Relaxed structures from a DFT study of Cu on Mo's site in MoTe2 (P63/mmc)

They can include metastable forms and reference structures, such as a clean host or a free molecule. Learned potentials proposed many of the starting structures, and made any amorphous part.

A periodic cell (CuMo17Te36, charge -3), relaxed in r2SCAN+rVV10:
54
Lattice="10.6266 0 0 5.3133 9.2029 0 0 0 14.1809" pbc="T T T"
Te 5.348 0.978 1.604
Te 8.905 7.16 1.72
Te 12.369 7.175 1.673
Te 1.882 0.984 1.786
Te 8.803 1.061 1.845
Te 3.471 4.071 1.831
Te 7.07 4.129 1.754
Te 10.582 4.107 1.799
Te 5.32 7.156 1.768
Cu 10.668 0.986 3.521
Mo 6.885 2.07 3.547
Mo 5.305 5.121 3.546
Mo 8.833 5.2 3.548
Mo 7.196 8.102 3.541
Mo 14.067 8.079 3.545
Mo 10.663 8.22 3.543
Mo 3.749 1.94 3.552
Mo 12.316 5.265 3.555
Te 8.828 1.086 5.218
Te 1.857 1.002 5.275
Te 3.477 4.074 5.273
Te 7.073 4.125 5.33
Te 10.58 4.12 5.319
Te 5.321 7.16 5.322
Te 8.902 7.173 5.371
Te 12.375 7.193 5.42
Te 5.359 0.973 5.482
Te 3.537 2.052 8.835
Te 7.088 2.056 8.846
Te 10.628 2.058 8.842
Te 5.305 5.118 8.829
Te 8.854 5.116 8.824
Te 12.39 5.113 8.825
Te 7.078 8.179 8.836
Te 14.172 8.188 8.834
Te 10.622 8.182 8.855
Mo 1.781 1.026 10.636
Mo 5.311 1.042 10.637
Mo 8.859 1.028 10.636
Mo 3.537 4.097 10.636
Mo 7.084 4.109 10.637
Mo 10.622 4.115 10.64
Mo 8.844 7.149 10.638
Mo 5.311 7.16 10.639
Mo 12.411 7.154 10.634
Te 3.539 2.053 12.438
Te 7.089 2.055 12.433
Te 10.627 2.054 12.431
Te 5.305 5.117 12.446
Te 12.392 5.115 12.446
Te 7.081 8.181 12.436
Te 10.624 8.179 12.419
Te 14.169 8.187 12.437
Te 8.849 5.115 12.453

A periodic cell (CuMo17Te36, charge -3, net moment 2 μB), relaxed in r2SCAN+rVV10:
54
Lattice="10.6266 0 0 5.3133 9.2029 0 0 0 14.1809" pbc="T T T"
Te 5.344 0.987 1.596
Te 8.908 7.166 1.704
Te 12.375 7.205 1.659
Te 1.872 0.993 1.764
Te 8.81 1.06 1.811
Te 3.454 4.064 1.837
Te 7.084 4.104 1.774
Te 10.604 4.1 1.796
Te 5.317 7.163 1.784
Cu 10.663 0.978 3.536
Mo 3.76 1.914 3.544
Mo 6.883 2.019 3.544
Mo 5.302 5.107 3.544
Mo 12.297 5.305 3.544
Mo 7.207 8.107 3.542
Mo 14.05 8.102 3.546
Mo 10.67 8.229 3.544
Mo 8.844 5.213 3.55
Te 3.453 4.064 5.249
Te 1.862 1.001 5.309
Te 8.818 1.069 5.272
Te 7.08 4.104 5.316
Te 10.602 4.123 5.329
Te 5.317 7.162 5.306
Te 8.905 7.175 5.385
Te 12.376 7.204 5.431
Te 5.345 0.986 5.492
Te 3.536 2.051 8.834
Te 7.088 2.052 8.84
Te 10.627 2.053 8.848
Te 5.306 5.119 8.843
Te 8.855 5.117 8.822
Te 12.39 5.114 8.823
Te 7.081 8.183 8.83
Te 14.169 8.191 8.827
Te 10.621 8.185 8.857
Mo 1.786 1.02 10.636
Mo 5.313 1.044 10.638
Mo 8.85 1.023 10.637
Mo 3.53 4.095 10.636
Mo 7.094 4.102 10.636
Mo 10.623 4.119 10.637
Mo 5.312 7.174 10.636
Mo 8.842 7.151 10.636
Mo 12.412 7.156 10.633
Te 3.536 2.05 12.443
Te 7.09 2.053 12.438
Te 10.627 2.053 12.427
Te 5.306 5.117 12.43
Te 8.853 5.115 12.448
Te 12.392 5.115 12.444
Te 7.082 8.183 12.443
Te 10.625 8.18 12.414
Te 14.168 8.188 12.44

A periodic cell (CuMo17Te36, charge -1), relaxed in r2SCAN+rVV10:
54
Lattice="10.6266 0 0 5.3133 9.2029 0 0 0 14.1809" pbc="T T T"
Te 8.907 7.205 1.623
Te 1.885 0.922 1.706
Te 5.382 1.001 1.68
Te 10.602 4.267 1.675
Te 12.418 7.245 1.708
Te 7.114 4.043 1.779
Te 3.556 4.098 1.776
Te 5.296 7.176 1.768
Te 9.052 1.131 2.191
Cu 11.369 2.497 3.342
Mo 3.657 1.96 3.501
Mo 5.362 5.131 3.55
Mo 12.378 5.239 3.491
Mo 8.764 5.324 3.529
Mo 7.193 7.99 3.533
Mo 6.932 2.007 3.625
Mo 14.111 8.059 3.627
Mo 10.604 8.193 3.55
Te 1.701 0.985 5.171
Te 3.512 4.074 5.247
Te 10.559 4.082 5.179
Te 7.115 4.098 5.344
Te 5.248 0.985 5.447
Te 5.343 7.142 5.364
Te 12.336 7.125 5.416
Te 8.654 0.896 5.495
Te 8.885 7.191 5.455
Te 3.534 2.046 8.838
Te 7.082 2.046 8.832
Te 10.629 2.048 8.836
Te 5.309 5.107 8.833
Te 8.856 5.108 8.84
Te 12.396 5.105 8.836
Te 7.077 8.185 8.84
Te 14.173 8.177 8.828
Te 10.626 8.181 8.85
Mo 1.772 1.03 10.64
Mo 5.314 1.034 10.633
Mo 8.858 1.024 10.621
Mo 3.544 4.091 10.635
Mo 7.083 4.091 10.633
Mo 10.631 4.094 10.639
Mo 5.311 7.154 10.632
Mo 8.852 7.16 10.631
Mo 12.409 7.155 10.63
Te 3.542 2.046 12.436
Te 7.092 2.039 12.426
Te 10.618 2.042 12.434
Te 5.312 5.109 12.434
Te 8.847 5.11 12.424
Te 12.402 5.114 12.434
Te 7.075 8.176 12.42
Te 10.631 8.179 12.414
Te 14.17 8.187 12.426

A periodic cell (CuMo17Te36, charge -1, net moment 2 μB), relaxed in r2SCAN+rVV10 with forces of up to 0.12 eV/Å left:
54
Lattice="10.6266 0 0 5.3133 9.2029 0 0 0 14.1809" pbc="T T T"
Te 5.334 0.974 1.577
Te 12.37 7.217 1.609
Te 8.912 7.213 1.668
Te 3.485 4.062 1.825
Te 7.097 4.096 1.774
Te 10.616 4.16 1.823
Te 5.327 7.144 1.759
Te 1.807 1.008 1.856
Te 8.848 1.03 1.933
Mo 3.759 1.914 3.544
Mo 6.843 2.006 3.543
Mo 5.319 5.111 3.543
Mo 8.829 5.286 3.537
Mo 12.372 5.349 3.536
Mo 14.062 8.005 3.545
Mo 7.18 8.067 3.544
Mo 10.68 8.239 3.541
Cu 10.654 1.96 3.555
Te 1.816 0.995 5.243
Te 8.838 1.019 5.16
Te 10.622 4.128 5.224
Te 3.481 4.064 5.258
Te 7.102 4.098 5.309
Te 5.327 7.142 5.329
Te 8.915 7.204 5.413
Te 5.334 0.974 5.51
Te 12.366 7.208 5.473
Te 3.537 2.048 8.836
Te 10.627 2.049 8.833
Te 7.089 2.05 8.84
Te 5.308 5.109 8.83
Te 8.853 5.112 8.833
Te 12.395 5.11 8.832
Te 7.079 8.18 8.835
Te 14.175 8.185 8.835
Te 10.623 8.182 8.854
Mo 1.772 1.026 10.631
Mo 5.316 1.037 10.634
Mo 8.865 1.03 10.631
Mo 3.542 4.095 10.632
Mo 7.084 4.099 10.633
Mo 10.627 4.098 10.633
Mo 5.316 7.156 10.632
Mo 8.849 7.157 10.632
Mo 12.408 7.158 10.631
Te 3.536 2.047 12.43
Te 7.092 2.05 12.427
Te 10.627 2.048 12.43
Te 5.308 5.111 12.434
Te 8.852 5.112 12.432
Te 12.395 5.111 12.431
Te 7.08 8.181 12.428
Te 10.626 8.178 12.412
Te 14.174 8.185 12.424

A periodic cell (CuMo17Te36, charge -1, net moment 4 μB), relaxed in r2SCAN+rVV10 with forces of up to 0.15 eV/Å left:
54
Lattice="10.6266 0 0 5.3133 9.2029 0 0 0 14.1809" pbc="T T T"
Te 5.325 0.987 1.648
Te 8.9 7.194 1.673
Te 12.375 7.195 1.656
Te 1.815 0.988 1.818
Te 8.834 1.02 1.849
Te 3.513 4.075 1.798
Te 7.095 4.099 1.759
Te 10.611 4.14 1.831
Te 5.323 7.165 1.756
Mo 3.694 1.966 3.544
Mo 6.923 2.033 3.541
Cu 10.663 2.001 3.547
Mo 5.322 5.122 3.541
Mo 8.798 5.268 3.539
Mo 12.407 5.285 3.539
Mo 7.171 8.065 3.543
Mo 14.092 8.056 3.544
Mo 10.647 8.196 3.542
Te 8.831 1.017 5.24
Te 10.611 4.135 5.244
Te 1.817 0.986 5.272
Te 3.512 4.078 5.284
Te 7.097 4.099 5.32
Te 5.323 7.162 5.332
Te 5.328 0.985 5.436
Te 8.902 7.189 5.41
Te 12.374 7.189 5.428
Te 3.538 2.046 8.834
Te 7.084 2.046 8.835
Te 10.624 2.045 8.841
Te 5.31 5.112 8.84
Te 8.853 5.111 8.833
Te 12.394 5.108 8.83
Te 7.081 8.182 8.834
Te 10.626 8.185 8.848
Te 14.169 8.185 8.83
Mo 1.78 1.024 10.632
Mo 5.316 1.039 10.635
Mo 8.854 1.025 10.632
Mo 3.539 4.092 10.632
Mo 7.091 4.093 10.633
Mo 10.629 4.102 10.632
Mo 5.316 7.168 10.631
Mo 8.852 7.158 10.632
Mo 12.411 7.156 10.629
Te 3.536 2.045 12.434
Te 7.087 2.045 12.434
Te 10.624 2.045 12.424
Te 5.311 5.112 12.424
Te 8.854 5.111 12.431
Te 12.395 5.11 12.431
Te 7.082 8.182 12.43
Te 10.629 8.178 12.415
Te 14.168 8.183 12.429

A periodic cell (CuMo17Te36, charge +1), relaxed in r2SCAN+rVV10:
54
Lattice="10.6266 0 0 5.3133 9.2029 0 0 0 14.1809" pbc="T T T"
Te 5.358 0.968 1.55
Te 12.362 7.225 1.553
Te 8.941 7.21 1.656
Te 3.459 4.046 1.815
Te 7.073 4.104 1.763
Te 5.316 7.135 1.758
Te 1.831 0.99 1.917
Te 10.631 4.167 1.903
Te 8.836 1.006 1.972
Mo 3.822 1.923 3.541
Mo 6.821 2.026 3.542
Cu 10.679 2.093 3.544
Mo 5.278 5.091 3.541
Mo 8.77 5.282 3.542
Mo 12.43 5.42 3.543
Mo 7.18 8.011 3.542
Mo 14.024 7.955 3.541
Mo 10.692 8.226 3.542
Te 8.834 1.008 5.113
Te 1.829 0.989 5.17
Te 10.635 4.172 5.179
Te 3.46 4.046 5.268
Te 7.074 4.104 5.32
Te 5.314 7.133 5.325
Te 8.942 7.209 5.428
Te 5.351 0.97 5.533
Te 12.367 7.233 5.53
Te 3.536 2.044 8.84
Te 7.088 2.047 8.843
Te 10.626 2.042 8.839
Te 5.307 5.106 8.835
Te 8.848 5.109 8.839
Te 12.395 5.108 8.838
Te 7.078 8.176 8.84
Te 14.176 8.182 8.838
Te 10.624 8.184 8.855
Mo 1.772 1.024 10.633
Mo 5.318 1.038 10.635
Mo 8.865 1.029 10.633
Mo 3.544 4.093 10.632
Mo 7.082 4.096 10.633
Mo 10.627 4.093 10.63
Mo 5.316 7.154 10.631
Mo 8.853 7.158 10.632
Mo 12.411 7.159 10.629
Te 3.535 2.045 12.426
Te 7.089 2.049 12.427
Te 10.625 2.045 12.425
Te 5.306 5.109 12.43
Te 8.849 5.108 12.424
Te 12.394 5.108 12.424
Te 7.078 8.176 12.425
Te 10.626 8.178 12.408
Te 14.174 8.181 12.422

A periodic cell (CuMo17Te36, charge +1, net moment 2 μB), relaxed in r2SCAN+rVV10:
54
Lattice="10.6266 0 0 5.3133 9.2029 0 0 0 14.1809" pbc="T T T"
Te 5.319 0.972 1.594
Te 8.917 7.188 1.641
Te 12.358 7.202 1.61
Te 5.322 7.15 1.741
Te 3.523 4.083 1.794
Te 7.095 4.097 1.756
Te 1.804 0.999 1.9
Te 8.828 1.008 1.941
Te 10.627 4.128 1.896
Mo 3.758 1.97 3.544
Mo 6.856 2.037 3.541
Cu 10.647 2.073 3.545
Mo 5.334 5.125 3.541
Mo 8.789 5.3 3.549
Mo 12.431 5.334 3.54
Mo 7.19 8.022 3.535
Mo 14.072 7.986 3.543
Mo 10.649 8.205 3.542
Te 8.826 1.006 5.147
Te 1.8 1.009 5.179
Te 10.62 4.14 5.199
Te 3.524 4.08 5.289
Te 7.093 4.096 5.331
Te 5.323 7.151 5.34
Te 8.905 7.208 5.443
Te 5.326 0.969 5.489
Te 12.356 7.194 5.476
Te 3.536 2.046 8.838
Te 7.088 2.047 8.84
Te 10.625 2.042 8.833
Te 5.311 5.11 8.835
Te 8.854 5.109 8.837
Te 12.397 5.107 8.836
Te 7.079 8.182 8.841
Te 14.173 8.182 8.837
Te 10.626 8.183 8.856
Mo 1.769 1.028 10.633
Mo 5.316 1.036 10.633
Mo 8.863 1.028 10.632
Mo 3.545 4.093 10.631
Mo 7.085 4.095 10.632
Mo 10.629 4.088 10.629
Mo 5.316 7.157 10.631
Mo 8.852 7.157 10.632
Mo 12.409 7.156 10.631
Te 3.536 2.047 12.426
Te 7.089 2.047 12.426
Te 10.624 2.045 12.429
Te 5.311 5.111 12.427
Te 8.855 5.107 12.423
Te 12.395 5.106 12.425
Te 7.08 8.181 12.425
Te 10.628 8.179 12.409
Te 14.172 8.182 12.423

A periodic cell (CuMo17Te36, charge +3), relaxed in r2SCAN+rVV10 with forces of up to 0.11 eV/Å left:
54
Lattice="10.6266 0 0 5.3133 9.2029 0 0 0 14.1809" pbc="T T T"
Te 5.328 0.981 1.606
Te 8.936 7.208 1.599
Te 12.361 7.197 1.605
Te 3.535 4.088 1.771
Te 7.098 4.1 1.755
Te 5.324 7.17 1.754
Te 1.831 0.972 1.93
Te 8.841 1.009 1.939
Te 10.62 4.18 1.933
Mo 6.87 2.038 3.549
Cu 10.661 2.07 3.546
Mo 8.729 5.352 3.547
Mo 7.222 7.956 3.548
Mo 10.649 8.195 3.55
Mo 3.777 2.019 3.551
Mo 5.322 5.122 3.552
Mo 12.504 5.341 3.552
Mo 14.057 7.988 3.551
Te 1.832 0.974 5.171
Te 8.84 1.01 5.16
Te 10.619 4.18 5.168
Te 3.533 4.084 5.331
Te 7.106 4.096 5.34
Te 5.33 7.169 5.348
Te 5.329 0.977 5.492
Te 8.936 7.204 5.498
Te 12.364 7.196 5.497
Te 3.527 2.039 8.834
Te 7.075 2.043 8.832
Te 10.616 2.037 8.831
Te 5.3 5.101 8.825
Te 8.842 5.099 8.835
Te 12.391 5.099 8.833
Te 7.069 8.178 8.835
Te 14.163 8.172 8.832
Te 10.618 8.181 8.852
Mo 1.762 1.024 10.63
Mo 5.311 1.036 10.626
Mo 8.852 1.02 10.625
Mo 3.543 4.09 10.626
Mo 7.072 4.089 10.627
Mo 10.622 4.084 10.623
Mo 5.308 7.146 10.621
Mo 8.843 7.15 10.623
Mo 12.405 7.15 10.624
Te 3.53 2.043 12.42
Te 7.077 2.041 12.421
Te 10.612 2.037 12.42
Te 5.302 5.104 12.424
Te 8.843 5.099 12.415
Te 12.388 5.101 12.418
Te 7.069 8.168 12.415
Te 10.62 8.172 12.398
Te 14.164 8.17 12.417

A periodic cell (CuMo17Te36, charge -2, net moment 1 μB), relaxed in r2SCAN+rVV10:
54
Lattice="10.6266 0 0 5.3133 9.2029 0 0 0 14.1809" pbc="T T T"
Te 5.351 0.968 1.574
Te 8.912 7.166 1.697
Te 12.372 7.197 1.659
Te 1.885 0.968 1.794
Te 3.448 4.058 1.835
Te 7.079 4.102 1.773
Te 10.584 4.119 1.786
Te 5.316 7.146 1.779
Te 8.825 1.067 1.851
Cu 10.679 1.017 3.537
Mo 3.784 1.913 3.543
Mo 6.866 2.019 3.544
Mo 5.297 5.096 3.544
Mo 8.834 5.219 3.547
Mo 12.293 5.294 3.546
Mo 7.206 8.076 3.545
Mo 14.057 8.086 3.545
Mo 10.669 8.23 3.545
Te 8.831 1.076 5.231
Te 1.875 0.975 5.283
Te 3.448 4.057 5.253
Te 7.078 4.102 5.317
Te 10.583 4.131 5.324
Te 5.315 7.146 5.312
Te 8.912 7.17 5.394
Te 12.373 7.199 5.431
Te 5.349 0.968 5.513
Te 3.538 2.045 8.84
Te 7.088 2.048 8.847
Te 10.628 2.048 8.84
Te 5.304 5.11 8.832
Te 8.853 5.108 8.83
Te 12.39 5.108 8.83
Te 7.079 8.174 8.838
Te 14.173 8.182 8.836
Te 10.621 8.176 8.855
Mo 1.776 1.022 10.636
Mo 5.314 1.031 10.637
Mo 8.864 1.024 10.636
Mo 3.538 4.092 10.636
Mo 7.082 4.101 10.636
Mo 10.624 4.101 10.639
Mo 8.848 7.147 10.637
Mo 5.312 7.153 10.637
Mo 12.408 7.153 10.634
Te 3.538 2.046 12.435
Te 7.09 2.048 12.429
Te 10.628 2.046 12.434
Te 5.304 5.11 12.44
Te 8.851 5.107 12.444
Te 12.392 5.109 12.441
Te 7.079 8.175 12.434
Te 10.625 8.172 12.417
Te 14.171 8.18 12.433

A periodic cell (CuMo17Te36, charge -2, net moment 3 μB), relaxed in r2SCAN+rVV10:
54
Lattice="10.6266 0 0 5.3133 9.2029 0 0 0 14.1809" pbc="T T T"
Te 5.336 0.981 1.596
Te 12.371 7.201 1.641
Te 8.916 7.165 1.691
Te 1.878 1.006 1.772
Te 8.774 1.046 1.8
Te 3.473 4.072 1.83
Te 7.076 4.105 1.77
Te 5.322 7.17 1.785
Te 10.616 4.053 1.908
Cu 10.644 0.961 3.535
Mo 3.758 1.926 3.544
Mo 6.866 2.02 3.542
Mo 5.304 5.112 3.545
Mo 7.216 8.113 3.541
Mo 14.039 8.094 3.543
Mo 10.67 8.215 3.546
Mo 8.817 5.233 3.553
Mo 12.343 5.327 3.553
Te 10.62 4.097 5.228
Te 1.87 1.013 5.307
Te 8.784 1.055 5.277
Te 3.477 4.072 5.265
Te 7.072 4.104 5.322
Te 5.322 7.174 5.3
Te 8.912 7.179 5.401
Te 5.338 0.984 5.492
Te 12.378 7.216 5.45
Te 10.626 2.049 8.842
Te 3.536 2.052 8.835
Te 7.088 2.053 8.84
Te 5.307 5.119 8.838
Te 8.853 5.115 8.831
Te 12.393 5.115 8.829
Te 7.081 8.183 8.831
Te 14.17 8.191 8.83
Te 10.623 8.187 8.857
Mo 1.78 1.022 10.635
Mo 5.314 1.046 10.637
Mo 8.853 1.026 10.636
Mo 3.534 4.098 10.635
Mo 7.089 4.101 10.636
Mo 10.626 4.107 10.634
Mo 5.313 7.172 10.635
Mo 8.845 7.158 10.636
Mo 12.411 7.159 10.633
Te 3.535 2.052 12.438
Te 7.089 2.054 12.436
Te 10.627 2.05 12.428
Te 5.306 5.119 12.431
Te 8.854 5.114 12.438
Te 12.392 5.114 12.438
Te 7.081 8.184 12.44
Te 10.626 8.183 12.414
Te 14.169 8.188 12.437

A periodic cell (CuMo17Te36, net moment 1 μB), relaxed in r2SCAN+rVV10 with forces of up to 0.16 eV/Å left:
54
Lattice="10.6266 0 0 5.3133 9.2029 0 0 0 14.1809" pbc="T T T"
Te 5.343 0.977 1.574
Te 12.374 7.225 1.589
Te 8.93 7.19 1.679
Te 1.815 0.983 1.844
Te 3.461 4.049 1.815
Te 7.089 4.101 1.768
Te 5.318 7.135 1.755
Te 8.858 1.016 1.944
Te 10.631 4.152 1.856
Mo 3.778 1.914 3.539
Mo 6.857 2.021 3.538
Cu 10.644 2.078 3.546
Mo 5.29 5.096 3.541
Mo 12.402 5.382 3.543
Mo 7.169 8.049 3.529
Mo 14.046 7.984 3.545
Mo 10.693 8.23 3.543
Mo 8.806 5.264 3.554
Te 8.853 1.016 5.141
Te 1.807 0.999 5.211
Te 3.465 4.043 5.269
Te 7.082 4.1 5.319
Te 10.623 4.177 5.266
Te 5.322 7.139 5.324
Te 8.913 7.217 5.404
Te 5.352 0.979 5.504
Te 12.369 7.216 5.501
Te 3.536 2.044 8.836
Te 7.09 2.047 8.841
Te 10.628 2.045 8.833
Te 5.308 5.108 8.833
Te 8.852 5.11 8.833
Te 12.396 5.108 8.836
Te 7.079 8.178 8.837
Te 14.176 8.184 8.837
Te 10.623 8.181 8.858
Mo 1.772 1.023 10.633
Mo 5.316 1.037 10.634
Mo 8.865 1.029 10.632
Mo 3.542 4.092 10.632
Mo 7.084 4.096 10.631
Mo 10.627 4.094 10.63
Mo 5.317 7.155 10.632
Mo 8.848 7.155 10.632
Mo 12.41 7.156 10.63
Te 3.536 2.046 12.428
Te 7.092 2.049 12.426
Te 10.627 2.046 12.43
Te 5.308 5.108 12.43
Te 8.852 5.109 12.426
Te 12.395 5.109 12.427
Te 7.081 8.178 12.43
Te 10.625 8.178 12.407
Te 14.175 8.183 12.423

A periodic cell (CuMo17Te36, net moment 3 μB), relaxed in r2SCAN+rVV10:
54
Lattice="10.6266 0 0 5.3133 9.2029 0 0 0 14.1809" pbc="T T T"
Te 5.328 0.978 1.616
Te 12.362 7.192 1.631
Te 5.331 7.15 1.743
Te 8.912 7.201 1.667
Te 3.513 4.077 1.806
Te 7.097 4.104 1.753
Te 10.604 4.154 1.838
Te 1.808 0.978 1.855
Te 8.845 1.013 1.93
Mo 3.718 1.96 3.54
Mo 6.883 2.048 3.543
Cu 10.635 2.061 3.54
Mo 5.334 5.124 3.542
Mo 8.795 5.278 3.54
Mo 12.402 5.302 3.544
Mo 7.179 8.035 3.544
Mo 14.089 8.001 3.54
Mo 10.657 8.21 3.542
Te 1.801 0.98 5.224
Te 8.845 1.018 5.152
Te 10.606 4.159 5.25
Te 3.513 4.077 5.278
Te 7.099 4.103 5.33
Te 5.33 7.149 5.342
Te 8.915 7.196 5.417
Te 5.321 0.977 5.467
Te 12.367 7.199 5.453
Te 3.538 2.045 8.838
Te 7.085 2.046 8.841
Te 10.626 2.045 8.838
Te 5.311 5.11 8.836
Te 8.853 5.11 8.838
Te 12.396 5.108 8.834
Te 7.08 8.179 8.837
Te 10.624 8.183 8.848
Te 14.172 8.181 8.839
Mo 1.775 1.026 10.632
Mo 5.316 1.034 10.634
Mo 8.862 1.028 10.632
Mo 3.545 4.093 10.632
Mo 7.087 4.096 10.633
Mo 10.63 4.096 10.632
Mo 5.318 7.159 10.632
Mo 8.854 7.158 10.632
Mo 12.407 7.156 10.63
Te 3.537 2.045 12.429
Te 7.087 2.046 12.426
Te 10.626 2.045 12.426
Te 5.31 5.111 12.429
Te 8.853 5.11 12.428
Te 12.396 5.109 12.427
Te 7.082 8.18 12.425
Te 10.627 8.176 12.415
Te 14.17 8.18 12.425

A periodic cell (CuMo17Te36, charge +2, net moment 1 μB), relaxed in r2SCAN+rVV10:
54
Lattice="10.6266 0 0 5.3133 9.2029 0 0 0 14.1809" pbc="T T T"
Te 5.325 0.973 1.585
Te 8.919 7.198 1.637
Te 12.353 7.198 1.584
Te 3.494 4.067 1.776
Te 7.079 4.099 1.762
Te 5.312 7.151 1.754
Te 1.802 0.996 1.907
Te 8.824 1.003 1.944
Te 10.623 4.145 1.897
Mo 3.771 1.978 3.542
Mo 6.841 2.027 3.543
Cu 10.647 2.08 3.545
Mo 5.286 5.103 3.543
Mo 8.769 5.296 3.544
Mo 12.458 5.356 3.544
Mo 7.186 8.011 3.541
Mo 14.031 7.972 3.542
Mo 10.662 8.206 3.542
Te 8.825 1.004 5.141
Te 1.803 0.995 5.181
Te 10.623 4.146 5.188
Te 3.496 4.066 5.309
Te 7.08 4.096 5.324
Te 5.313 7.149 5.33
Te 8.919 7.199 5.447
Te 5.322 0.972 5.5
Te 12.355 7.2 5.501
Te 3.536 2.046 8.839
Te 7.088 2.048 8.839
Te 10.625 2.043 8.834
Te 5.311 5.109 8.835
Te 8.852 5.108 8.839
Te 12.397 5.107 8.839
Te 7.079 8.181 8.839
Te 14.174 8.183 8.837
Te 10.627 8.184 8.862
Mo 1.768 1.028 10.633
Mo 5.317 1.04 10.634
Mo 8.864 1.029 10.632
Mo 3.546 4.094 10.632
Mo 7.084 4.095 10.633
Mo 10.628 4.088 10.631
Mo 5.315 7.157 10.63
Mo 8.851 7.157 10.632
Mo 12.413 7.156 10.632
Te 3.536 2.047 12.426
Te 7.09 2.048 12.427
Te 10.624 2.044 12.43
Te 5.31 5.111 12.428
Te 8.853 5.107 12.425
Te 12.396 5.106 12.424
Te 7.079 8.18 12.424
Te 10.629 8.18 12.404
Te 14.173 8.182 12.425

A periodic cell (CuMo17Te36, charge -4, net moment 1 μB), relaxed in r2SCAN+rVV10:
54
Lattice="10.6266 0 0 5.3133 9.2029 0 0 0 14.1809" pbc="T T T"
Te 5.345 0.986 1.623
Te 8.903 7.158 1.724
Te 12.373 7.182 1.67
Te 1.864 1.004 1.768
Te 8.795 1.054 1.814
Te 3.479 4.073 1.826
Te 7.077 4.124 1.755
Te 10.6 4.092 1.803
Te 5.321 7.166 1.775
Cu 10.652 0.958 3.528
Mo 3.728 1.938 3.545
Mo 6.899 2.063 3.543
Mo 5.311 5.123 3.544
Mo 8.841 5.191 3.548
Mo 12.323 5.272 3.548
Mo 7.201 8.121 3.542
Mo 14.057 8.087 3.545
Mo 10.665 8.212 3.544
Te 1.851 1.014 5.299
Te 8.81 1.067 5.258
Te 3.481 4.074 5.265
Te 7.077 4.121 5.329
Te 10.599 4.109 5.318
Te 5.322 7.166 5.317
Te 8.898 7.167 5.365
Te 12.374 7.187 5.422
Te 5.348 0.986 5.461
Te 3.537 2.052 8.832
Te 7.088 2.053 8.838
Te 5.308 5.121 8.841
Te 8.857 5.118 8.817
Te 12.389 5.112 8.818
Te 7.082 8.181 8.828
Te 14.167 8.19 8.825
Te 10.627 2.055 8.851
Te 10.623 8.185 8.857
Mo 1.791 1.018 10.636
Mo 5.311 1.047 10.639
Mo 8.845 1.02 10.637
Mo 3.528 4.096 10.637
Mo 7.098 4.105 10.637
Mo 10.621 4.127 10.639
Mo 8.841 7.147 10.637
Mo 12.413 7.149 10.634
Mo 5.312 7.176 10.637
Te 3.537 2.051 12.448
Te 7.089 2.053 12.442
Te 10.627 2.054 12.424
Te 5.308 5.119 12.434
Te 7.084 8.183 12.445
Te 10.626 8.18 12.416
Te 14.167 8.188 12.443
Te 8.852 5.116 12.459
Te 12.391 5.114 12.452

A periodic cell (CuMo17Te36, charge +3), relaxed in r2SCAN+rVV10 with forces of up to 0.22 eV/Å left:
54
Lattice="10.6266 0 0 5.3133 9.2029 0 0 0 14.1809" pbc="T T T"
Te 5.311 0.977 1.589
Te 8.902 7.188 1.591
Te 12.333 7.181 1.6
Te 3.526 4.081 1.738
Te 5.309 7.126 1.732
Te 8.812 0.928 1.833
Te 7.121 4.063 1.76
Te 10.643 4.189 1.822
Te 1.749 0.997 2.063
Mo 3.801 2.039 3.528
Mo 6.906 1.958 3.529
Cu 10.069 2.374 3.54
Mo 5.307 5.088 3.531
Mo 8.806 5.309 3.535
Mo 12.489 5.309 3.537
Mo 7.206 7.903 3.531
Mo 14.047 7.972 3.535
Mo 10.603 8.203 3.535
Te 1.745 1.003 4.994
Te 8.81 0.934 5.23
Te 3.532 4.078 5.328
Te 7.117 4.059 5.302
Te 10.643 4.197 5.255
Te 5.315 7.125 5.333
Te 5.309 0.981 5.473
Te 8.901 7.188 5.477
Te 12.335 7.184 5.471
Te 3.525 2.036 8.845
Te 7.079 2.04 8.847
Te 10.62 2.036 8.841
Te 5.31 5.101 8.842
Te 8.844 5.103 8.85
Te 7.072 8.181 8.845
Te 12.396 5.099 8.851
Te 10.619 8.178 8.866
Te 14.17 8.173 8.851
Mo 1.761 1.024 10.644
Mo 5.308 1.033 10.64
Mo 8.856 1.024 10.642
Mo 3.547 4.083 10.642
Mo 7.077 4.086 10.644
Mo 10.624 4.076 10.64
Mo 5.315 7.145 10.64
Mo 8.84 7.154 10.642
Mo 12.407 7.151 10.638
Te 3.526 2.038 12.438
Te 7.08 2.038 12.437
Te 10.62 2.036 12.445
Te 5.309 5.101 12.442
Te 8.847 5.099 12.432
Te 12.394 5.1 12.43
Te 7.071 8.178 12.435
Te 10.623 8.172 12.409
Te 14.169 8.17 12.431

A periodic cell (CuMo17Te36, charge +2, net moment 1 μB), relaxed in r2SCAN+rVV10 with forces of up to 0.21 eV/Å left:
54
Lattice="10.6266 0 0 5.3133 9.2029 0 0 0 14.1809" pbc="T T T"
Te 5.349 1.014 1.552
Te 8.939 7.223 1.613
Te 12.367 7.231 1.567
Te 3.529 4.104 1.742
Te 7.128 4.111 1.741
Te 5.335 7.156 1.726
Te 10.668 4.199 1.815
Te 8.837 0.994 1.871
Te 1.787 1.051 1.988
Mo 3.829 2.03 3.512
Mo 6.888 2.023 3.517
Cu 10.363 2.281 3.529
Mo 5.321 5.111 3.516
Mo 8.835 5.303 3.519
Mo 12.484 5.367 3.516
Mo 7.214 8.008 3.512
Mo 14.064 8 3.515
Mo 10.67 8.254 3.514
Te 1.78 1.055 5.039
Te 8.837 0.99 5.168
Te 10.668 4.213 5.226
Te 3.53 4.102 5.291
Te 7.127 4.11 5.293
Te 5.335 7.157 5.304
Te 8.935 7.23 5.415
Te 5.343 1.01 5.476
Te 12.37 7.233 5.462
Te 3.536 2.042 8.807
Te 7.092 2.046 8.808
Te 10.631 2.04 8.803
Te 5.317 5.105 8.804
Te 8.856 5.109 8.809
Te 12.404 5.106 8.81
Te 7.084 8.181 8.806
Te 10.631 8.183 8.832
Te 14.181 8.178 8.81
Mo 1.773 1.024 10.604
Mo 5.319 1.039 10.604
Mo 8.868 1.028 10.602
Mo 3.552 4.089 10.603
Mo 7.09 4.091 10.604
Mo 10.634 4.086 10.601
Mo 5.324 7.152 10.602
Mo 8.853 7.159 10.604
Mo 12.418 7.155 10.602
Te 3.536 2.043 12.401
Te 7.094 2.045 12.4
Te 10.629 2.042 12.404
Te 5.317 5.106 12.401
Te 8.858 5.107 12.397
Te 12.403 5.105 12.396
Te 7.083 8.18 12.4
Te 10.634 8.179 12.376
Te 14.179 8.178 12.395
